How well do first-principles methods describe RbLiMo3O10 (Pnma)?

Volume. Calculations give 14.89 Å³/atom with DFT-r2SCAN. In the lab it is 14.59 Å³/atom (296 K, diffraction).